Calculated properties

According to PBEsol+SOC, ScURe4 (P63mc) (remark: doubtful) has a magnetic moment per atom of 0.08 μB per atom.
According to LDA, Ag_{Cd} in Cd1 Se3 Zn2 (I-4m2) (1-in-5 replacement) (remark: doubtful: it includes the strain energy of another functional's geometry) has a substitutional energy of 1.66 eV.
At the rev-vdW-DF2 level, the (110) surface of ScRh4 (I4/m) (12.9 Å film) shows a density of states within about 0.2 eV of the Fermi energy of 1.330 states/eV per atom.
At the PBEsol level, the (10-10) surface of Pd2Te3 (P-3m1) (14.2 Å film) shows a work function φ of 4.78 eV.
At the HSEsol level, Ag3 In1 Sn2 (Cmcm) shows a density of states within about 0.4 eV of the Fermi energy of 0.292 states/eV per atom.
According to HSE06, Fe3 Pd2 Pt1 (110) (Pmmm) (8.7 Å thick) has a work function φ of 4.58 eV.
At the r²SCAN level, neutral Sb_{In} (site 5 of 5) in As3 Ga2 In5 Sb4 (Cm) (42 atoms/cell) shows a computed electronic gap between occupied and empty levels of 0.000 eV.
At the r2SCAN+D3(BJ) level, magnesium nitride (11-20) (R-3c) (10.8 Å thick) shows an EA of 2.06 eV.
According to PBEsol+D3(BJ), the (010) surface of Ag2GeTe3 (Cmc21) (3.8 Å film) (remark: doubtful: it includes the strain energy of another functional's geometry) has a surface energy per unit area of 0.49 J m-2.
At the PBEsol+DMFT level, MnPt3Sb8 (R-3) (remark: not the ground state) shows a computed bandgap of 0.00 eV.
At the LDA level, zirconium diselenide (R-3m) shows a computed minimum direct energy gap of 0.999 eV. Experimentally, ZrSe2 (P-3m1) has a smallest direct gap of 1.61 eV.
At the r²SCAN level, Al substituting for Sn (site 1 of 4) in SrY2Sn9 (P4/mmm) (1 in 18) (remark: doubtful: the k-mesh, or the interpolation on it, may be too coarse) shows a length of lattice vector a of 4.728 Å and a lattice parameter c of 14.13 Å.
According to HSE06, Bi_{Sn} in Ca4 Ge1 N8 Sn3 (R-3m) (1-in-6 replacement) has a computed widest gap in the density of states around EF of 1.164 eV and a computed electronic gap between occupied and empty levels of 0.000 eV.
At the HSEsol level, Cu1 Hf5 Zn4 (110) (P4/mmm) (9.2 Å thick) shows a density of states within about 0.2 eV of the Fermi energy of 0.672 states/eV per atom.
According to HSE06, a sheet of PtTeCl2 has an ionization potential of 7.38 eV.
According to r²SCAN, As1 Sn2 Te1 (11-20) (R-3m) (4.2 Å thick) has a surface energy per unit area of 0.23 J m-2.
At the HSEsol level, Nb_{Ta} in Ni3 Ta1 (Pm-3n) (1-in-8 replacement) shows a density of states within about 0.4 eV of the Fermi energy of 0.510 states/eV per atom.
At the vdW-DF2 level, an isolated sheet of Ni1 S3 Sn1 Ti1 (P21/m) (2-layer stack) shows an energy of cleavage of 0.47 J m-2.
According to PBEsol, neutral He_{i} in Cr1 F5 K2 O1 (C2/c) (relative to the pure elements, supercell of 36 atoms) has a formation energy E_f of 0.32 eV.
According to PBEsol, Cr1 Ge3 Ti4 (101) (I4/mcm) (6.6 Å thick) (remark: doubtful) has a density of states within about 0.2 eV of the Fermi energy of 1.095 states/eV per atom, a spin polarization ratio near the Fermi energy of 2.09 % and a max. atomic spin moment ms of 2.046 μ_B.
At the r²SCAN level, Al2 Ca1 Te4 (P4/nbm) shows a harmonic average of the effective mass of holes over crystal directions of 0.510 m_e.
At the HSE06 level, In_{Al} in double perovskite strontium aluminum tantalate (Fm-3m) (1-in-4 replacement) (remark: doubtful) shows a computed widest gap in the density of states around EF of 5.269 eV.
According to TM, Zr_{Ca} in C2 Ca1 Co1 Fe1 (I-4m2) (1-in-5 replacement) has a density of states within about 0.4 eV of the Fermi energy of 0.444 states/eV per atom.
According to PBEsol, P_{S} (next to 2 Cr) in Cr1 La1 S3 (Pnma) (1-in-24 replacement) has a substitutional energy of 1.71 eV.
According to HSE06, the (001) surface of Ti2Rh (Cmcm) (6.5 Å film) has a density of states within about 0.2 eV of the Fermi energy of 0.874 states/eV per atom.
At the PBEsol+D3(BJ) level, a neutral As-on-Al antisite (next to 6 As) in Al2PAs (R-3m) (32-atom cell, from the pure elements) (remark: doubtful: it includes the strain energy of another functional's geometry) shows a formation energy E_f of 0.70 eV.
According to HSE06, neutral Cu_{Ru} in Cu2 O5 Ru1 (C2/m) (relative to the pure elements, supercell of 32 atoms) (remark: doubtful: it includes the strain energy of another functional's geometry) has a formation energy E_f of 4.43 eV.
According to HSE06, As1 Ca2 Mg1 Sb1 (100) (Cmc21) (8.8 Å thick) has a surface energy per unit area of 0.87 J m-2.
According to PBEsol, Al2 As1 Ga2 Sb3 (010) (Cm) (10.7 Å thick) has an EA of 4.31 eV.
According to HSE06, Bi1 Cl6 Co1 Rb1 (11-20) (P312) (13.4 Å thick) has a magnetic moment per atom of 0.33 μB per atom.
At the mBEEF level, Cl6 La1 Na3 (11-20) (R-3) (10.5 Å thick) (remark: doubtful: it includes the strain energy of another functional's geometry) shows a surface energy per unit area of 0.31 J m-2.
According to HSE06, Ag1 Ca1 Sr1 (001) (C2/m) (21.7 Å thick) (remark: doubtful: it includes the strain energy of another functional's geometry) has a surface energy per unit area of 0.53 J m-2.